Computed values

When Ga5Al2As5Sb2 [R3m] (+1.5% uniaxial strain along [0001]) is calculated with PBEsol, the calculated VBM–CBM gap is 0.00 eV.
When Ga4Al2N5Sb [Cm] is calculated with PBEsol, the calculated VBM–CBM gap is 0.00 eV.
We ran GW (G₀W₀@PBEsol) on hexagonal WO3 [#191] and found that its calculated VBM–CBM gap is 1.35 eV. In the lab, WO3 (hexagonal, P6/mmm) shows an optical gap of 3.17 eV (nanostructure, hydrothermal nanosheet film grown with 20% ethanol, UV-Vis Tauc plot).
When C14H8O2 [#14] (at 0.5 GPa) is calculated with HSE06+D3, the calculated VBM–CBM gap is 3.23 eV.
When SnZn4S3Se2 [#44] is calculated with HSE06, the calculated VBM–CBM gap is 1.39 eV.
When Ag2PbSnO4 [#187] is calculated with r²SCAN+D3(BJ), the calculated VBM–CBM gap is 0.43 eV.
We ran SOGGA11-X on SnZn3S2Se2 [#35] and found that its calculated VBM–CBM gap is 2.65 eV.
We ran rev-vdW-DF2 on HgBr2 [#36] (at 1.5 GPa) and found that its calculated VBM–CBM gap is 1.65 eV. As measured, HgBr2 (Cmc21) at ambient pressure has a band gap of 3.3 eV.
When Y4N2STe2 [#12] (uniaxial strain ε = +1.6% along [001]) is calculated with SG4, the calculated VBM–CBM gap is 0.71 eV.
When ZrMn6GaSn5 [#187] is calculated with HSE06, the calculated VBM–CBM gap is 0.00 eV.
We ran HISS on TaNbSi2P2 [#6] (constrained to the TaNbAs2P2 lattice) and found that its calculated VBM–CBM gap is 0.00 eV.
We ran HSE06 on ZnFe2Se4 [#12] and found that its calculated VBM–CBM gap is 0.00 eV.
We ran r2SCAN on BaSr3Pt4Te4 [#12] (+1% [010] uniaxial strain, lateral dimensions fixed) and found that its calculated VBM–CBM gap is 0.00 eV.
When Mg2CdZnO4 [Pm] (+1.6% uniaxial strain along [100], other dimensions held) is calculated with HSE06@PBE, the calculated VBM–CBM gap is 2.91 eV.
When Be2Si2P3As [#42] (ordered, space group P1, 67% unlike pairs) is calculated with r2SCAN, the calculated VBM–CBM gap is 1.07 eV.
When Nb5MoRu4 [#123] is calculated with r2SCAN, the calculated VBM–CBM gap is 0.00 eV.
We ran PBEsol on InAl3AsPSb2 [#24] (constrained to the InGa3AsPSb2 lattice) and found that its calculated VBM–CBM gap is 0.99 eV.
We ran PBEsol on La2YMn4Sn4 [#71] (at 2 GPa) (remark: not the ground state) and found that its calculated VBM–CBM gap is 0.00 eV.
When HfTi2S4Se2 [#164] is calculated with r2SCAN (remark: doubtful: the gap is so narrow that the bands may be crossed or inverted), the calculated VBM–CBM gap is 0.09 eV.
We ran r2SCAN on Zr3NbAl2C2 [#164] (ordered, space group P-3m1, 17% unlike pairs) and found that its calculated VBM–CBM gap is 0.00 eV.
We ran HSE06+D3(BJ) on Zr3S3Se2Te [#156] ((0001) plane strained biaxially by -0.8%) and found that its calculated VBM–CBM gap is 0.00 eV.
We ran HSE06 on Ba2Cu4Sn3Bi [#115] ((100) plane strained biaxially by -2%) and found that its calculated VBM–CBM gap is 0.00 eV.
When InAl4PSb4 [#82] (at 0.5 GPa) is calculated with PBEsol, the calculated VBM–CBM gap is 1.14 eV.
When NaLi2LaBi2 [#164] is calculated with PBEsol, the calculated VBM–CBM gap is 0.22 eV.